{"compound": "BrPTl2", "space_group": "P4/mmm", "system": "on the lattice of Sc2PBr", "method": "GGA-PBE", "density of states within about 0.2 eV of the Fermi level [states/eV per atom]": 0.330, "mean Fermi velocity [10⁵ m/s]": 7.914}
{"compound": "Ti4CN3", "space_group": "R-3m", "system": "+0.75% biaxial strain in the (0001) plane", "method": "LDA", "density of states within about 0.2 eV of the Fermi level [states/eV per atom]": 0.366}
{"compound": "CoFe2Ni2", "space_group": "I4mm", "system": "-2.4% uniaxial strain along [001]", "method": "GGA-PBEsol", "density of states within about 0.2 eV of the Fermi level [states/eV per atom]": 1.052, "spin polarisation near the Fermi level [%]": -48.58, "largest spin moment on one atom [μB]": 2.345, "energy relative to the unstrained cell [meV/atom]": 4.113, "uniaxial stress, positive in tension [GPa]": -4.609}
{"compound": "Ru", "space_group": "Fm-3m", "method": "GGA-PBEsol", "density of states within about 0.2 eV of the Fermi level [states/eV per atom]": 1.040, "mean Fermi velocity [10⁵ m/s]": 7.028, "shear modulus (Hill average) [GPa]": 199.7, "Young's modulus (Hill average) [GPa]": 502.2, "elastic constant C11 [GPa]": 518.8, "elastic constant C12 [GPa]": 257.5, "measured": "Ru (hcp, P63/mmc): shear modulus 173 GPa (298 K, annealed), Young's modulus 422 GPa"}
{"compound": "Cd2STe", "space_group": "P4/mmm", "method": "MS2", "remark": "doubtful", "density of states within about 0.2 eV of the Fermi level [states/eV per atom]": 0.166}
{"compound": "Bi4CdGeP2", "space_group": "P-6m2", "system": "at 3 GPa", "method": "revPBE", "remark": "doubtful", "density of states within about 0.2 eV of the Fermi level [states/eV per atom]": 0.411}
{"compound": "GeN2Ti", "space_group": "R-3m", "system": "at 15 GPa", "method": "WC", "remark": "doubtful", "density of states within about 0.2 eV of the Fermi level [states/eV per atom]": 0.207}
{"compound": "COTa2", "space_group": "P-6m2", "system": "at 15 GPa", "method": "LAK", "density of states within about 0.2 eV of the Fermi level [states/eV per atom]": 0.030}
{"compound": "BiO4V", "space_group": "P-4m2", "method": "LAK", "density of states within about 0.2 eV of the Fermi level [states/eV per atom]": 0.245}
{"compound": "HgPb3S2Te2", "space_group": "P4/mmm", "method": "GGA-PBE", "density of states within about 0.2 eV of the Fermi level [states/eV per atom]": 0.330}
{"compound": "FHg2N", "space_group": "R3m", "method": "PBE+D3(BJ)", "density of states within about 0.2 eV of the Fermi level [states/eV per atom]": 0.295, "mean Fermi velocity [10⁵ m/s]": 2.796}
{"compound": "Cu2NPPb", "space_group": "P4/mmm", "method": "GGA-PBE", "density of states within about 0.2 eV of the Fermi level [states/eV per atom]": 0.663}
{"compound": "AuLi", "space_group": "R-3m", "method": "SCAN", "density of states within about 0.2 eV of the Fermi level [states/eV per atom]": 0.281, "mean Fermi velocity [10⁵ m/s]": 10.41}
{"compound": "2H-S2Ta", "space_group": "P6_3/mmc", "system": "at 1.5 GPa", "method": "PBE+SOC", "density of states within about 0.2 eV of the Fermi level [states/eV per atom]": 0.723}
{"compound": "Co2FeMn", "space_group": "P4mm", "method": "r²SCAN", "density of states within about 0.2 eV of the Fermi level [states/eV per atom]": 0.745, "mean Fermi velocity [10⁵ m/s]": 3.256, "spin polarisation near the Fermi level [%]": -31.17, "largest spin moment on one atom [μB]": 2.951}
{"compound": "CaCu5-type Co5La", "space_group": "P6/mmm", "system": "-2% biaxial strain in the (0001) plane", "method": "GGA-PBEsol", "density of states within about 0.2 eV of the Fermi level [states/eV per atom]": 1.463, "spin polarisation near the Fermi level [%]": -79.66, "largest spin moment on one atom [μB]": 1.524, "energy relative to the unstrained cell [meV/atom]": 6.533, "mean in-plane stress, positive in tension [GPa]": -4.230, "measured": "unstrained Co5La (P6/mmm): ordered moment 1.76 μB (for Co, 293 K, time-of-flight neutron powder diffraction)"}